According to HSE06+D3(BJ), SbAs (#15) has a calculated band gap of 0.00 eV. In the lab, SbAs (R3m) shows a band gap of 0 eV (metallic, no gap). At the v2-sregTM level, intermetallic CoAgAu$_{5}$ (#160) (magnetic moments reversed on every other (11$\bar{2}$0) plane) shows a DOS near E$_{F}$ (about ±0.4 eV) of 0.439 states/eV per atom and a highest spin moment of any atom of 1.944 Bohr magnetons. According to HISS, CuOF (#12) has a net magnetic moment μ of 0.33 μ_B/atom. According to r²SCAN, SnInO$_{4}$ (tin indium oxide) (#119) has a unit-cell edge length a of 4.063 Å, a c-axis length of 10.46 Å, a mass density of 5.718 g/cm3, a mean nearest-neighbor separation of 2.062 Å, a distance from indium to the closest atom in its first coordination shell of 2.110 Å and a maximum first-shell bond length around indium of 2.252 Å.